Computed values

K3ScCl6 (space group Fm-3m)
functional: PET-OMat-S (machine-learned potential)
volume per atom: 32.5 A^3/atom

cubic MgCr2Se4 (space group Fd-3m), at 5 GPa
functional: PBE
Voigt–Reuss–Hill shear modulus: 21.63 GPa
E_Hill: 59.96 GPa
c11: 102.7 GPa
c12: 80.34 GPa
c44: 33.53 GPa
maximum local spin moment: 2.949 μB

spinel ZnNi2O4, under biaxial strain of +3.6% in the (111) plane
functional: PBEsol
net magnetic moment μ: 0.29 Bohr magnetons per atom

cubic lead titanate
functional: PBEsol0
calculated E_g^dir: 3.494 eV

VTaSe4 (space group P-6m2), spins ferromagnetic
functional: PBE
density of states N(E) averaged over approximately E_F ± 0.4 eV: 0.529 states/eV per atom
spin polarization around the Fermi energy: -11.89 %
maximum local spin moment: 0.889 μB

monoclinic PtNi3GeSi3 (space group Pm), under biaxial strain of +2.4% in the (010) plane
functional: PBEsol
longest Ge–neighbour distance in the first coordination sphere: 2.597 Å
out-of-plane strain normal to (010): -3.347 %

trigonal GaB2N2P (space group P3m1)
functional: LDA
directionally averaged hole effective mass (harmonic mean): 0.380 mₑ

trigonal HfSi7C8 (space group P3m1)
functional: SevenNet-l3i5 (machine-learned potential)
bulk modulus: 192 GPa

monoclinic LuInTa2O8 (space group P2)
functional: HSE06@PBE
calculated E_g^dir: 5.636 eV

orthorhombic Sr3HfF10 (space group Pmmm)
functional: PBE
volume per atom: 13.9 A^3/atom

trigonal WMoS2Se2 (space group P-3m1), -1% [1-100] uniaxial strain
functional: r²SCAN+D3(BJ)
volume per atom: 19.1 A^3/atom

orthorhombic ZrO2 (zirconia) (space group Pbcn)
functional: PBEsol
calculated energy band gap: 3.76 eV
lab value: ZrO2 (phase not stated): band gap = 5.8 eV (indirect)

cubic NiCuAl (space group F-43m)
functional: PBE
c44: 10.55 GPa

trigonal Cd2ZnTe3 (space group P3m1)
functional: MACE-MPA-0 (machine-learned potential)
bulk modulus: 37 GPa

tetragonal LuYGa2O6 (space group P4/mmm)
functional: PBEsol
remark: doubtful: it includes the strain energy of another functional's geometry
ΔE_f: -2.53 eV/atom

LaY3O6 (space group Cm), -0.8% uniaxial strain along [001]
functional: MACE-MPA-0 (machine-learned potential)
volume per atom: 14.6 A^3/atom

rhombohedral LaCo3B4O12 (space group R32)
functional: LDA+U
remark: doubtful
directionally averaged hole effective mass (harmonic mean): 3.492 mₑ

alpha-cristobalite silica, +1% [110] uniaxial strain
functional: PET-OMAD-S (machine-learned potential)
volume per atom: 15.1 A^3/atom
lab value: unstrained SiO2 (P41212): volume = 14.40 Å³/atom (338 K, diffraction)

trigonal ordered W0.375Mo0.625N (space group P3m1), at 4 GPa
functional: MACE-MPA-0 (machine-learned potential)
volume per atom: 9.8 A^3/atom

SiGe (space group P-6m2)
functional: PET-OMat-S (machine-learned potential)
volume per atom: 22.0 A^3/atom

InGa2Al2P5 (space group R3m)
functional: PBEsol
remark: doubtful
conduction-band effective mass: 0.36 mₑ

Hf2ZrGeSe8 (space group R3m)
functional: PBE
density of states N(E) averaged over approximately E_F ± 0.4 eV: 0.339 states/eV per atom

monoclinic PbSi2N4 (space group P21/m)
functional: PET-OMAD-S (machine-learned potential)
ΔE_f: -0.36 eV/atom

Ge3Si5 (space group Pmm2), +2% biaxial strain in the (001) plane
functional: GFN1-xTB (tight binding)
volume per atom: 23.2 A^3/atom